SrHfF6 (strontium hafnium fluoride) (Fm-3m, no. 225); mBEEF (remark: doubtful); harmonic mean of the directional hole effective masses 6.476 m_0
Sr3Co2O6 (strontium cobalt oxide) (I4/mmm, no. 139); PET-OMat-S (machine-learned potential); volume per atom 13.8 Å3/atom
A15 V3Ge (Pm-3n); HISS; volume per atom 13.0 Å3/atom [lab value: volume = 13.61 Å³/atom (diffraction)]
LiYPdSn intermetallic (F-43m, no. 216); DFT-r2SCAN; formation energy per atom -0.88 eV/atom
In4GaAlP6 (indium gallium aluminum phosphide) (P3m1, no. 156); DFT-HSE06; calculated Eg^dir 1.517 eV
NbRhAl2 (P4/mmm); DFT-HSE06; softest optical mode frequency at q = 0 (negative if unstable) 145.0 cm⁻¹
Ga2Al3P5 (gallium aluminum phosphide) (C2, no. 5); DFT-HSE06; calculated Eg^dir 2.824 eV
NiB (Cmcm), -4.5% uniaxial strain along [010]; DFT-HSE06; volume per atom 7.7 Å3/atom [lab value: unstrained NiB (Cmcm): volume = 8.02 Å³/atom (diffraction)]
tantalum arsenide (I4_1md, no. 109); vdW-DF2; softest optical mode frequency at q = 0 (negative if unstable) 107.0 cm⁻¹
kesterite-type CZGS; MACE-MPA-0+D3(BJ) (machine-learned potential); volume per atom 18.4 Å3/atom
FeMn4 (I4/m), at 12 GPa; DFT-PBEsol; calculated E_gap 0.00 eV
TiPb2O6 (titanium lead oxide) (P-31m, no. 162); TM; formation energy per atom -1.55 eV/atom
Ba2HfZrO6 (barium hafnium zirconium oxide) (Fm-3m, no. 225); MS1; volume per atom 14.7 Å3/atom
Li2CaSnTe2Se2 (Fmm2, no. 42); DFT-PBEsol; harmonic mean of the directional hole effective masses 0.525 m_0; isotropic shear modulus μ (Hill approximation) 10.96 GPa; isotropic Young's modulus in the Voigt–Reuss–Hill (VRH) scheme 28.92 GPa; Hill-averaged Poisson ratio 0.319; aggregate compressional wave velocity VP 2.932 km s⁻¹
AgCu7 intermetallic (P4/mmm, no. 123); DFT-HSE06; volume per atom 12.7 Å3/atom
CsAlSe3 (cesium aluminum selenide) (Cc, no. 9), under biaxial strain of +0.8% in the (001) plane; DFT-HSE06 (remark: without LO-TO splitting); highest optical phonon frequency at Γ 404 cm⁻¹
B4AlSb3As2 (Imm2, no. 44), ε_[001] = +0.75%, uniaxial; DFT-PBEsol; softest optical mode frequency at q = 0 (negative if unstable) 60.00 cm⁻¹
AgCoB (silver cobalt boride) (P4/nmm, no. 129), using the MgCoB cell parameters; DFT-r2SCAN; mean nearest-neighbor separation 2.183 angstrom; average Ag-site bond length (14 nearest neighbors) 2.797 angstrom
gamma-gallium(II) selenide (R3m, no. 160), ε_[11-20] = +0.8%, uniaxial; PET-MAD-S 1.6+D3(BJ) (machine-learned potential); volume per atom 24.5 Å3/atom [lab value: unstrained GaSe (P63/mmc): volume = 24.24 Å³/atom (diffraction)]
CdHgSe2 (I-42d); DFT-r2SCAN (remark: doubtful: two programs disagree under PBEsol); mean linear expansion coefficient α at 300 K 2.702 ×10⁻⁶ K⁻¹
LaIr intermetallic (C2/m, no. 12); AM05; near-Fermi-level density of states (DOS, window half-width ≈ 0.4 eV) 0.959 states/eV per atom
Cu4InAu3Sn4 intermetallic (I-42m, no. 121); DFT (LDA) (remark: doubtful: it includes the strain energy of another functional's geometry); excess enthalpy over a mechanical mixture of P42/mmc CuInSn and P42/mmc CuAuSn -10.62 meV per atom
CaAgO2 (calcium silver oxide) (P4/mmm, no. 123), using the SrAgO2 cell parameters; DFT-PBEsol; near-Fermi-level density of states (DOS, window half-width ≈ 0.2 eV) 0.156 states/eV per atom; ⟨vF⟩ 8.187 10⁵ m/s
HfVS2Te2 (P-3m1, no. 164); r2SCAN+rVV10; volume per atom 23.0 Å3/atom
CaMgPH (R-3m); HSE03; calculated Eg^dir 2.947 eV
CoCuAl2 intermetallic (Imm2, no. 44); HSEsol (remark: without LO-TO splitting); highest optical phonon frequency at Γ 407 cm⁻¹
BaCuAgSnS3Se (P1, no. 1); PBEsol0; calculated E_gap 2.44 eV
InGa2Al3P6 (P-4m2), at 1 GPa; DFT-PBEsol; volume per atom 20.9 Å3/atom
MgHg3S2Te2 (R3m, no. 160); optB88-vdW; volume per atom 31.0 Å3/atom
Cd2Hg2ZnSe5 (cadmium mercury zinc selenide) (R3m, no. 160); DFT-r2SCAN; volume per atom 27.9 Å3/atom
chalcopyrite-type zinc silicon phosphide; DFT-r2SCAN; low-frequency dielectric constant 11.2 [lab value: static permittivity = 11.2]
WZ gallium(III) arsenide, [0001], [11-20] shear strain component = +4.5%; PET-MAD-S 1.6 (machine-learned potential); E_strain 4.790 meV per atom; τ_shear 1.510 GPa